DFT results

We ran PET-OMat-S (machine-learned potential) on HgSnBi2 (R-3m) (remark: doubtful: it relaxed to a cell whose proportions differ from the given one's by over 8%) and found that its shear modulus (Hill average) is 7.57 GPa, its Young's modulus (Hill average) is 21.30 GPa, its elastic constant C11 is 56.16 GPa, its elastic constant C12 is 33.95 GPa, its elastic constant C13 is 28.86 GPa and its elastic constant C33 is 50.96 GPa.

When tetragonal Y2MgS3 (I4/mmm) is calculated with DFT (PBEsol), the bulk modulus is 93 GPa.

When Te substituting for Ag in chalcopyrite AgGaS2 (I-42d) (10% Te) is calculated with r2SCAN meta-GGA, the lattice constant a is 5.839 Å, the lattice constant c is 10.25 Å, the mean distance from the doped site to its 4 nearest neighbours is 2.877 Å and the change in volume per atom is 1.476 %.

When monoclinic In4AlP2Sb3 (Cm) is calculated with r2SCAN meta-GGA, the energy of mixing from In5P2Sb3 and Al5P2Sb3 in the Imm2 structure is 12.87 meV/atom.

When tetragonal Al4Ta2Zr (I4/mmm) is calculated with DFT (PBEsol) (remark: without LO-TO splitting), the highest zone-center phonon frequency is 428 cm-1.

When a neutral iron-site vacancy (V_Fe) in monoclinic Ir2Fe (P21/m) (24-atom cell) is calculated with HSE12, the density of states within about 0.4 eV of the Fermi level is 0.508 states/eV per atom, the spin polarisation near the Fermi level is -1.48 %, the net spin moment of the cell is 1.571 μB and the largest spin moment on one atom is 3.626 μB.

When orthorhombic Cu2CaO4 (Pmna) is calculated with DD-PBE0, the theoretical widest gap near the Fermi level is 2.444 eV and the theoretical gap between filled and empty levels is 2.444 eV.

We ran r2SCAN meta-GGA on trigonal Fe2MgBa3O9 (P-3m1) (remark: doubtful) and found that its theoretical widest gap near the Fermi level is 0.645 eV and its theoretical gap between filled and empty levels is 0.645 eV.

When an aluminum-for-silicon substitution (Al_Si) in Mn5Si3-type Y5Si3 (1 in 12) is calculated with HSE06 hybrid DFT, the density of states within about 0.4 eV of the Fermi level is 0.437 states/eV per atom.

When orthorhombic SnNb6GeC2 (Amm2) is calculated with r2SCAN meta-GGA, the density of states within about 0.4 eV of the Fermi level is 0.472 states/eV per atom and the energy of mixing from Nb3SnC and Nb3GeC in the Cmcm structure is 10.20 meV/atom.

We ran HSE06 hybrid DFT on monoclinic Ag4Zn4Pt (Cm) and found that its volume is 16 Å³/atom.

When the (110) surface plane of tetragonal Ru2V3 (P4/mmm) (8.4 Å film) is calculated with DFT (PBEsol), the work function is 4.8 eV.

When neutral interstitial rubidium (Rb_i) in tetragonal NiRb3F7 (P4/mbm) (44-atom cell) is calculated with HSE12s, the theoretical gap between filled and empty levels is 1.253 eV, the net spin moment of the cell is 1 μB and the largest spin moment on one atom is 0.857 μB.

We ran PET-MAD-S 1.6 (machine-learned potential) on trigonal K2RbI3 (P-3m1) and found that its lowest optical phonon at the zone centre (negative if imaginary) is 42.15 cm⁻¹.

When the (110) surface of Zr5TiZn4 (P4/mmm) (4.6 Å film) is calculated with HSE12, the theoretical band gap is 0.0 eV.

We ran DFT-LDA on a silver-for-calcium substitution (Ag_Ca) in monoclinic RuLa2CaO6 (P21/c) (1 in 4) and found that its net spin moment of the cell is 9 μB and its largest spin moment on one atom is 1.567 μB.

We ran r2SCAN+rVV10 on the (11-20) surface plane of hexagonal AlCrTiC (P-6m2) (4.4 Å film) and found that its work function is 3.7 eV.

We ran PET-OMAD-S (machine-learned potential) on a neutral P interstitial in Y2Pt6P (C2/m) (36-atom cell, from the pure elements) and found that its formation energy is 1.3 eV.

Experimentally, undoped YTaO4 (C2/c) has a band gap of 5.0 eV (transmittance). When Li substituting for Ta in M-YTaO4 (C2/c) (1 in 8) is calculated with DD-PBE0 (remark: doubtful), the theoretical widest gap near the Fermi level is 3.055 eV.

When a two-dimensional structure of monoclinic Zr3S2Se4 (C2/m) (1 layer) is calculated with vdW-DF, the theoretical smallest direct gap is 0.869 eV.

When a (001) film of Au5Ag6Ga (about 12 Å thick ({110} on the underlying tetragonal axes), with Li for the outermost Ag) is calculated with DFT (PBEsol), the work function is 3.9 eV.

We ran r2SCAN+D3(BJ) on a selenium-for-sulfur substitution (Se_S) (site 1 of 4) in hexagonal Mo2TaZrS8 (P-6m2) (1 in 32) and found that its substitution energy is 0.6 eV.

When monoclinic V2Al2O7 (C2/c) is calculated with PBEsol+DMFT, the largest lasting moment of a d shell in the paramagnet is 0.826 μB, the largest instantaneous moment of a d shell is 1.600 μB and the mass enhancement of the quasiparticles is 3.013.

We ran rev-vdW-DF2 on a neutral tantalum-site vacancy (V_Ta) in rhombohedral TaS2H (R3m) (28-atom cell, from the pure elements) and found that its formation energy is 9.1 eV.